Computed values

DFT-PBEsol run on Ti₅Co₆Ni (Immm), at 1.5 GPa finished: volume = 12.0 Å³ per atom
PET-MAD-S 1.6 (machine-learned potential) run on Cs₂SnCl₆ (I4/mmm), initial space group P21/c finished: volume = 31.9 Å³ per atom; vs observed: Cs2SnCl6 (Fm-3m): volume 30.78 Å³/atom (diffraction)
SevenNet-0 (machine-learned potential) run on CrNiCo₄Al₂ (R3̄m) finished: volume = 11.4 Å³ per atom
PET-MAD-S 1.6 (machine-learned potential) run on Rb₂I₃BrF₂ (I4mm) finished: volume = 34.2 Å³ per atom
HISS run on NpRh₂Ge₂ (I4/mmm) finished: volume = 17.8 Å³ per atom
DFT-HSE06 run on Cs₃RbLi₂BiAs (P3m1) (remark: doubtful: it relaxed to a cell whose proportions differ from the given one's by over 8%) finished: volume = 43.7 Å³ per atom
DFT-PBEsol run on α-PbO2-type GeO₂, (010) biaxial strain, ε = -2% finished: volume = 9.0 Å³ per atom; vs observed: unstrained GeO2 (P42/mnm): volume 9.26 Å³/atom (diffraction)
WC run on Ag₃BiO₄ (P4̄3m) finished: volume = 16.8 Å³ per atom
optPBE-vdW run on Y₂Fe₃Al (R3̄m) finished: volume = 16.8 Å³ per atom
rVV10 run on Sn₂ZrS₄Se₂ (C2/m) finished: volume = 24.9 Å³ per atom
MACE-MPA-0 (machine-learned potential) run on GdPdAl (P6̄2m) finished: volume = 20.7 Å³ per atom
PET-OMAD-S (machine-learned potential) run on InAlPAs (Pmm2) finished: volume = 24.0 Å³ per atom
r2SCAN+D3(BJ)-ATM+SOC run on AuAg4Zn4 (I4/mmm) finished: volume = 15.6 Å³ per atom
DFT (LDA) run on ordered In₀.₅Ga₀.₅S₀.₅Se₀.₅ (Pmn2₁), (001) biaxial strain, ε = +2% (remark: doubtful: it relaxed to a cell whose proportions differ from the given one's by over 8%) finished: volume = 22.7 Å³ per atom
r2SCAN+D3(BJ) run on Mg₂AgCl₅ (Cmcm) finished: volume = 22.2 Å³ per atom
DFT-r2SCAN run on Au₅Al (P4/mmm) finished: volume = 17.2 Å³ per atom